Calculations on KF in Fm-3m with PBE0@PBE yield a calculated band-gap energy of 9.20 eV. Experiment gives it a band gap of 10.7 eV (rocksalt).
Calculations on ordered Zr0.75Hf0.25N in Cmmm with DFT (PBEsol) yield a calculated band-gap energy of 0.00 eV.
With DFT (PBE), we obtain for D022 TiAl3 (+1.6% uniaxial strain along [001], other dimensions held) a calculated band-gap energy of 0.00 eV. In the lab, unstrained TiAl3 (phase not stated) shows a band gap of 0 eV (metallic, no gap).
Calculations on cubic BaCl2 in Fm-3m with GW (G0W0@PBE) yield a calculated band-gap energy of 7.88 eV.
With DFT (PBE), we obtain for AuAg2Sb in P-3m1 a calculated band-gap energy of 0.00 eV.
Calculations on FeS2 in Pa-3 (on the lattice of RuS2) with DFT (PBEsol) (remark: doubtful) yield a calculated band-gap energy of 0.44 eV.
With WC, we obtain for L10 CuPd a calculated band-gap energy of 0.00 eV. In experiments on CuPd (Pm-3m), the band gap is 0 eV (metallic, no gap).
Calculations on B2NAs in P-4m2 (+1% biaxial strain in the (001) plane) with GFN1-xTB (tight binding) yield a calculated band-gap energy of 1.97 eV.
Calculations on NaCl-type BaS (-0.5% biaxial strain in the (001) plane) with r2SCAN meta-GGA yield a calculated band-gap energy of 2.56 eV. Measurements on unstrained BaS (Fm-3m) find a band gap of 3.81 eV (an indirect gap, at an unstated temperature).
With r2SCAN meta-GGA, we obtain for Ru3Mo in Pm-3m a calculated band-gap energy of 0.00 eV.
Calculations on CuS2 in Pnnm with optB88-vdW yield a calculated band-gap energy of 0.00 eV. When CuS2 (Pa-3) is measured, the band gap is 0 eV (a metal, no gap).
Calculations on Al3PAs2 in I-4m2 with HSE06@PBE yield a calculated band-gap energy of 2.12 eV.
With mBJ, we obtain for InSb a calculated band-gap energy of 0.39 eV. Measurements on it find a band gap of 0.23 eV (zinc blende, literature experimental data extrapolated to 0 K).
With DFT (PBEsol), we obtain for C54 TiSi2 in Fddd (-1% biaxial strain in the (001) plane) a calculated band-gap energy of 0.00 eV. In experiments on unstrained TiSi2 (face-centred orthorhombic, Fddd), the band gap is 0 eV (a metal, no gap).
With B3PW91, we obtain for alpha-GeTe in R3m (at 2 GPa) a calculated band-gap energy of 1.08 eV. In the lab, GeTe (distorted rock salt, R3m) at ambient pressure shows a band gap of 0.6 eV.
With HSE06@PBE, we obtain for KLaS2 in R-3m (at 1.5 GPa) a calculated band-gap energy of 3.48 eV. When KLaS2 (R-3m) is measured, the band gap is 3.82 eV (doped, band edge in photoluminescence excitation).